DFT results

1. Ta₄Os (#166), (112̄0) facet: r2SCAN electron work function 4.71 eV
2. PtO2 (Pa-3): r2SCAN (remark: without spin-orbit coupling) calculated band gap 0.08 eV; vs measured: PtO2 (P-3m1): band gap 1.3 eV (film, optical)
3. Sc3GaO (Pm-3m): r2SCAN ΔHf -1.64 eV per atom
4. AgCuHgSnTe₄ (#82): HSE06 ΔHf -0.26 eV per atom
5. chalcopyrite MgSiP₂ (#122), gap: HSE06, wavelength: 589, thickness: 500: r2SCAN with independent particles and HSE06's gap, at long wavelengths long-wavelength refractive index (IPA) 2.77, static birefringence Δn (IPA) 0.025
6. α′-Ga₂S₃ (#9): r2SCAN mass density 3.58 g/cc, E_hull (compound itself excluded from the hull) -31 meV/atom, cohesive energy (E_coh) 3.70 eV per atom; vs measured: density 3.74 g/cm³ (α, monoclinic), cohesive energy 3.92 eV per atom (heats of formation)
7. LiGa (#227): r2SCAN+rVV10 mass density 4.38 g/cc, cohesive energy (E_coh) 2.69 eV per atom, density of states at the Fermi level 0.082 per eV per atom
8. Ag₂CdSnTe₂Se₂ (#42): r2SCAN compression modulus 45 GPa
9. ScGaO₃ (#185): G₀W₀@r2SCAN calculated fundamental band gap from G₀W₀ 5.57 eV
10. tetragonal BaTiO3 (P4mm): HSE06 (on a learned potential's structures, which DFT didn't relax again where its forces were small, with any size correction from that potential's own relaxations, and in HSE06's lattice) HSE06 migration barrier of interstitial Cu along the lowest-energy path 1.121 eV
11. Ti3Si4 (Cmcm): PBEsol rigidity modulus 86 GPa, Young's modulus of elasticity 216 GPa
12. MgCd₂Te₃ (#9): HSE06 calculated Eg (direct) 2.13 eV, calculated band gap in the presence of spin-orbit coupling 1.84 eV